DFT results

r2SCAN+rVV10 run on 6R-PbI2 (R-3m) finished: calculated direct band gap = 2.609 eV [experimental value: PbI2 (P-3m1): band gap = 2.55 eV (a direct gap, at about 4 K, from the exciton series)]
GGA-PBEsol run on tetragonal HfO₂ (hafnium oxide) (P4₂/nmc, no. 137), (100) surface plane, 8.9 Å film finished: calculated direct band gap = 3.274 eV [experimental value: bulk HfO2 (phase not stated): smallest direct gap = 5.9 eV]
GGA-PBEsol run on cristobalite SiO₂ (P4₁2₁2, no. 92), (001) surface plane, 8.9 Å film finished: calculated direct band gap = 4.089 eV [experimental value: bulk SiO2 (P42/mnm): optical gap = 8.75 eV (single crystal, 290 K, optical absorption threshold)]
HSE06@PBE run on monoclinic ordered InTe₀.₂₅S₀.₂₅Se₀.₅ (Cm, no. 8) finished: calculated direct band gap = 0.820 eV
B3LYP+D3(BJ) run on delafossite GaCuO₂ finished: calculated direct band gap = 4.138 eV [experimental value: GaCuO2 (Pna21): optical gap = 1.47 eV (at an unstated temperature, by diffuse reflectance, on a powder)]
GGA-PBE run on galena (PbS) (Fm3̄m, no. 225), (001) surface plane, 17.7 Å film finished: calculated direct band gap = 1.106 eV [experimental value: bulk PbS (rocksalt, Fm-3m): smallest direct gap = 0.41 eV (300 K)]
HSE06@PBE run on monoclinic Mg₄Zn₃O₇ (magnesium zinc oxide) (C2/m, no. 12) finished: calculated direct band gap = 4.865 eV
LDA+SOC run on 3R-MoSSe (R3m) finished: calculated direct band gap = 1.564 eV
GGA-PBEsol run on rhombohedral K₄ZnAs₂ (potassium zinc arsenide) (R3̄m, no. 166), (112̄0) surface plane, 14.2 Å film finished: calculated direct band gap = 0.412 eV
RPBE run on Ge2Si (Pmn21) finished: calculated direct band gap = 0.588 eV
HSE06@PBE run on 4H-SiC, (101̄0) surface plane, 10.7 Å film, hydrogen-capped finished: calculated direct band gap = 3.577 eV [experimental value: bulk SiC (cubic, F-43m): smallest direct gap = 6.0 eV (300 K)]
HSEsol run on rhombohedral ordered InP₀.₄As₀.₂Sb₀.₄ (R3m, no. 160), (112̄0) surface plane, 8.7 Å film finished: calculated direct band gap = 1.413 eV
HSE06@PBE run on Cd2SSe (R3m), (11-20) surface, 4.2 Å film finished: calculated direct band gap = 2.853 eV
DFT-LDA run on trigonal ordered Ga₀.₅Al₀.₅Te (P3m1, no. 156), two-dimensional crystal, 3 layers finished: calculated direct band gap = 1.309 eV
r²SCAN run on orthorhombic Sb2Se3 (Pnma), sheet, 2 layers finished: calculated direct band gap = 1.124 eV [experimental value: bulk Sb2Se3 (Pnma): smallest direct gap = 1.22 eV]
HSE run on CuPt-ordered Ga₀.₅Al₀.₅As (R3m, no. 160) finished: calculated direct band gap = 1.492 eV